DFT results

Task: estimate the r2SCAN+U result for MgCrO2 in I4/mcm.
Answer: V/N 10.7 Å3/atom

Q: What does r2SCAN+rVV10 give for monoclinic MnPS4 in #12?
A: The V/N is 20.7 Å3/atom.

Task: estimate the r2SCAN+rVV10 result for Cs2S in P42/mnm.
Answer: V/N 53.1 Å3/atom
Measurements on Cs2S (Pnma) find a volume of 39.93 Å³/atom (diffraction).

Task: estimate the r2SCAN+rVV10 result for orthorhombic AgPb2SbSe4 in #65.
Answer: V/N 26.4 Å3/atom

Task: estimate the r2SCAN meta-GGA result for Ti2ReB3 in Cmcm.
Answer: V/N 10.0 Å3/atom

Q: What does HSE06 hybrid DFT give for tetragonal KNaIn2Te4 in #82?
A: The V/N is 40.3 Å3/atom.

Q: What does r2SCAN+D4 give for monoclinic (NH2S2Cl)2(S2Cl2)(Cl2)2 in #5?
A: The V/N is 22.6 Å3/atom.

Task: estimate the DFT (PBE) result for CsK in Fm-3m.
Answer: V/N 104.5 Å3/atom

Q: What does r2SCAN meta-GGA give for orthorhombic BaNiS2 in #24?
A: The V/N is 23.2 Å3/atom.
In experiments on BaNiS2 (P4/nmm), the volume is 21.82 Å³/atom (diffraction).

Q: What does r2SCAN meta-GGA give for orthorhombic MnGaIr2O5F3 in #31?
A: The V/N is 11.1 Å3/atom.

Q: What does DFT (PBE) give for hexagonal Mn2Ga in #191?
A: The V/N is 13.1 Å3/atom.

Q: What does r2SCAN meta-GGA give for ZrRh in Pnma?
A: The V/N is 18.1 Å3/atom.
Experimentally, it has a volume of 19.66 Å³/atom (diffraction).

Task: estimate the r2SCAN+rVV10 result for hexagonal Ba2Pt3 in #194.
Answer: V/N 24.8 Å3/atom

Q: What does r2SCAN+rVV10 give for monoclinic PbSCl in #12?
A: The V/N is 27.7 Å3/atom.

Task: estimate the DFT (PBE) result for CsRbAu2 in P-3m1.
Answer: V/N 48.1 Å3/atom

Task: estimate the HSE06 hybrid DFT result for tetragonal BaCu2Se2 in #139.
Answer: V/N 21.8 Å3/atom
Experimentally, it has a volume of 21.52 Å³/atom (diffraction).

Q: What does r2SCAN+U give for cubic CuFe5O8 in #216?
A: The V/N is 10.7 Å3/atom.

Q: What does DFT (PBE) give for tetragonal Pb2PaO4Cl in #123?
A: The V/N is 17.7 Å3/atom.

Q: What does DFT (PBE) give for cubic LiAlF4 in #216?
A: The V/N is 23.3 Å3/atom.

Task: estimate the r2SCAN meta-GGA result for SrSiOS2 in P21/c.
Answer: V/N 23.9 Å3/atom

Q: What does r2SCAN+U+rVV10 give for hexagonal MnReI6 in #189?
A: The V/N is 35.8 Å3/atom.

Q: What does DFT (PBE) give for orthorhombic SnSO4 in #20?
A: The V/N is 16.5 Å3/atom.
When SnSO4 (Pnma) is measured, the volume is 13.87 Å³/atom (diffraction).

Q: What does DFT (PBE) give for cubic UN?
A: The V/N is 14.4 Å3/atom.
In the lab, it shows a volume of 14.56 Å³/atom (diffraction).

Task: estimate the r2SCAN+U+rVV10 result for monoclinic CuMnO2.
Answer: V/N 11.4 Å3/atom
In experiments on it, the volume is 11.38 Å³/atom (diffraction).

Q: What does r2SCAN meta-GGA give for Y12Co5Cu2 in Imm2?
A: The V/N is 23.8 Å3/atom.

Q: What does r2SCAN+rVV10 give for (ClO2)ClO4 in P1?
A: The V/N is 14.6 Å3/atom.

Q: What does r2SCAN meta-GGA give for tetragonal La2CdBi4 in #115 (treated as non-magnetic)?
A: The V/N is 32.8 Å3/atom.

Q: What does HSEsol give for CsTlTiO3 in Cmcm?
A: The V/N is 19.6 Å3/atom.

Task: estimate the DFT (PBE) result for monoclinic K3LiSiS4 in #5.
Answer: V/N 26.7 Å3/atom

Task: estimate the r2SCAN+U result for trigonal MnUTiO6 in #149.
Answer: V/N 11.9 Å3/atom

Task: estimate the r2SCAN+rVV10 result for orthorhombic Cs2GaTeI3 in #38.
Answer: V/N 43.5 Å3/atom

Q: What does r2SCAN meta-GGA give for tetragonal LaGaAlH in #109?
A: The V/N is 17.9 Å3/atom.